First-principles data

Crystal  Symmetry  Case  lab value  Method  Remark  Result
rhombohedral ordered Mg0.5Cd0.5SnO3  R3, #146  -  -  PBEsol  -  mean atomic volume 12.0 Å³ per atom
rhombohedral IrCo2CuAl4  R-3m, #166  gold on the copper site, on 1 of 4 sublattice sites  -  PBEsol  -  lattice parameter a 4.128 Å; c-axis length 20.24 Å; average distance from the dopant site to its 8 nearest neighbors 2.601 Å; lattice volume change on a per-atom basis 1.456 %
titanium dioxide(B)  C2/m, #12  (001) surface, film thickness 19.0 Å  TiO2 (TiO2 (B), C2/m): band gap = 3.0 eV (n-type)  LDA  -  calculated electronic band gap 2.37 eV
α′-CoFe  -  (110) surface, film thickness 5.9 Å  -  PBEsol  -  average nearest-neighbor distance ⟨d_NN⟩ 2.399 Å; film thickness t from the outermost nuclear positions 4.009 Å; minimum interatomic distance 2.364 Å
Nb2CAs MAX phase  P63/mmc  neutral C vacancy, 32-atom cell, from the pure elements  -  PBEsol  -  defect formation enthalpy ΔH_f 1.87 eV
L12 TaCo3  Pm-3m  (111) surface, 10.4 Å film  -  LDA  doubtful: it includes the strain energy of another functional's geometry  γ_surf 3.22 J m⁻²
rhombohedral ordered GaP0.4As0.6  R3m, #160  (11-20) surface, film thickness 7.9 Å  bulk GaP0.4As0.6 (alloy, F-43m): band gap = 1.91 eV (300 K)  PBEsol  -  calculated electronic band gap 0.97 eV
In3Ga2P2As3  R3m  (11-20) surface, 4.1 Å film  -  HSE06  -  calculated lowest direct bandgap 2.559 eV
GeSiO4  Cmmm  -  -  r²SCAN  -  mean atomic volume 8.6 Å³ per atom
silver  -  substitutional gold, on 1 of 27 sublattice sites  -  PBEsol  -  substitution energy -0.18 eV
orthorhombic ordered Al0.25In0.75P0.5As0.25Sb0.25  Pmm2, #25  -  -  BLYP  -  mean atomic volume 29.7 Å³ per atom
trigonal ZrSSe  P3m1, #156  isolated sheet, 1-layer-thick film  -  HSE06  doubtful  IP 6.23 eV
LiFe2ZnAs2  Pmma  (110) surface, 5.8 Å film  -  PBEsol  doubtful  average nearest-neighbor distance ⟨d_NN⟩ 2.367 Å; film thickness t from the outermost nuclear positions 5.086 Å; minimum interatomic distance 2.239 Å
monoclinic ZrSnS4  P2/m, #10  isolated sheet, 2 ML  -  PBE+D3(BJ)  -  conduction band minimum below the vacuum level 6.33 eV
GaIn3N4  P3m1  -  -  r²SCAN  -  calculated width of the largest electronic gap close to E_F 0.279 eV; calculated HOMO-LUMO gap 0.279 eV
γ-MoC  P-6m2  -  a = 2.91 Å (γ, hP2), density = 8.65 g/cm³ (γ, hexagonal)  PBE  -  lattice parameter a 2.918 Å; c-axis length 2.826 Å; density 8.603 g/cm3; average nearest-neighbor distance ⟨d_NN⟩ 2.199 Å; minimum interatomic distance 2.199 Å
Pb2SnS2Se  P3m1  (11-20) surface, 4.3 Å film  -  PBE  -  IP 4.64 eV
CdCl2-type nickel chloride  R-3m, #166  ε_biaxial = -2%, strain plane (0001)  unstrained NiCl2 (R-3m): ordered moment = 2.11 μB (for Ni)  rev-vdW-DF2  -  largest single-site spin moment (m_max) 1.414 Bohr magnetons
ZnSiP2  R3m  (11-20) surface, 5.7 Å film  -  PBEsol  -  average nearest-neighbor distance ⟨d_NN⟩ 2.231 Å; film thickness t from the outermost nuclear positions 4.466 Å; minimum interatomic distance 2.166 Å
tetragonal YScN2  P4/mmm, #123  -  -  r²SCAN  doubtful: it includes the strain energy of another functional's geometry  formation energy -2.03 eV per atom
cubic strontium titanate  -  -  band gap = 3.2 eV (cubic perovskite)  mBJ  -  calculated width of the largest electronic gap close to E_F 2.889 eV; calculated HOMO-LUMO gap 2.889 eV
hexagonal YAuSn  P6_3mc, #186  (10-10) surface, film thickness 16.3 Å  -  r²SCAN  -  density of states N(E) averaged over approximately E_F ± 0.2 eV 0.343 states/eV per atom
monoclinic GeHfSiO6  P2, #3  -  -  PBE  -  formation energy -2.55 eV per atom
monoclinic arsenic triselenide  C2/m, #12  -  As2Se3 (phase not stated): smallest direct gap = 2.0 eV (single crystal, 300 K, optical absorption)  rev-vdW-DF2  -  calculated lowest direct bandgap 0.606 eV